Calculations on LiVO3 (C2/m) with r2SCAN+rVV10 yield a calculated energy gap of 3.25 eV. Experiment gives LiVO3 (C2/c) a band gap of 3.1 eV (powder, 295 K, diffuse reflectance). With r2SCAN+rVV10, we obtain for lanthanum silver antimonide (La3Ag3Sb4) (I-43d, cubic) a calculated energy gap of 0.67 eV. Calculations on strontium cobalt aluminum oxide (Sr2CoAlO5) (Cc, monoclinic) with DFT (r2SCAN) yield a calculated energy gap of 0.83 eV. Calculations on LiAl3P2S2 (F-43m) with hybrid DFT (HSE06) yield a calculated energy gap of 2.39 eV. Calculations on lithium vanadium sulfide (Li3VS4) (I-42m, tetragonal) with TASK yield a calculated energy gap of 2.13 eV. With DFT (r2SCAN), we obtain for KCu2Se2 (I4/mmm) a calculated energy gap of 0.00 eV. Calculations on beta-BaZn2As2 (I4/mmm) with HSE06 with spin-orbit coupling yield a calculated energy gap of 0.17 eV. Experimentally, it has a band gap of 0.23 eV (tetragonal ThCr2Si2-type (beta), ceramic, four-probe dc conductivity). With hybrid DFT (HSE06), we obtain for scheelite-type MoSrO4 a calculated energy gap of 5.25 eV. With hybrid DFT (HSE06), we obtain for lanthanum protactinium oxide (LaPaO4) (P4/mmm, tetragonal) a calculated energy gap of 3.85 eV. Calculations on PdGeS (P213, cubic) with hybrid DFT (HSE06) yield a calculated energy gap of 0.57 eV. Calculations on hauerite (MnS2) (Pa-3, cubic) with r2SCAN+rVV10 yield a calculated energy gap of 0.98 eV. In the lab, it shows a band gap of 2.0 eV (approximate value quoted from Zhou et al.). Calculations on Mn2SiO4 (I-42d, tetragonal) with r2SCAN+U yield a calculated energy gap of 3.03 eV. Calculations on Zr3N3IF3 (P-1, triclinic) with hybrid DFT (HSE06) yield a calculated energy gap of 1.49 eV. Calculations on strontium palladium indium fluoride (SrPdInF) (P4/nmm, tetragonal) with DFT (r2SCAN) yield a calculated energy gap of 0.00 eV. Calculations on barium cerium protactinium oxide (Ba2CePaO6) (C2/m, monoclinic) with hybrid DFT (HSE06) yield a calculated energy gap of 2.94 eV. Calculations on cesium lead bromide (CsPbBr3) (R-3m, rhombohedral) with HSEsol yield a calculated energy gap of 4.15 eV.